First-principles data

Q: What does PBEsol give for Cu: the Cu(111) surface with 1 O and 1 Si added, structure f64cc2?
A: The energy relative to the initial configuration is 0.04 eV.

Q: What does r²SCAN give for TbNi2B5C (space group Imm2, orthorhombic) (remark: 4f moments left out)?
A: The net magnetization is 0.0 μB/atom.

Q: What does r²SCAN give for ordered Cs0.8Rb0.2F (space group I4/m, tetragonal)?
A: The hole self-trapping energy is 1.06 eV and the energy of the self-trapped hole level above the valence band maximum is 4.10 eV.

Q: What does r²SCAN give for UAu2Pb (space group P4/mmm, tetragonal)?
A: The volume is 24 Å3/atom.

Q: What does HSE give for KSiHS (space group Pnma, orthorhombic)?
A: The calculated band-gap energy is 2.1 eV.

Task: estimate the r²SCAN result for MgTaAsS (space group P63mc, hexagonal) (spin polarisation off).
Answer: formation energy -0.9 eV/atom

Task: estimate the r2SCAN+rVV10 result for Cs2Ta3SnSb4 (space group R-3m, rhombohedral).
Answer: volume 30 Å3/atom

Q: What does r²SCAN give for CrMn2SnC (space group P4/mmm, tetragonal)?
A: The maximum on-site magnetic moment is 3.14 μB, the volume magnetization μ0M is 0.00 T, the magnitude of the spin polarisation of the Fermi-level density of states is 0.0 % and the energetic preference for ferromagnetism over the lowest-lying alternative ordering is -73 meV per magnetic atom.

Q: What does r²SCAN give for Na2SnTeO6 (space group P6322, hexagonal)?
A: The formation energy is -1.7 eV/atom.

Task: estimate the r²SCAN result for Gd2CuO4 (space group I4/mmm, tetragonal).
Answer: net magnetization 0.0 μB/atom

Q: What does r²SCAN give for Cu3Mg2SbO6 (space group C2/m, monoclinic)?
A: The net magnetization is 0.0 μB/atom.

Q: What does HSE06+D3 give for antifluorite K2PdCl6?
A: The volume is 24 Å3/atom.
Measurements on it find a volume of 24.86 Å³/atom (diffraction).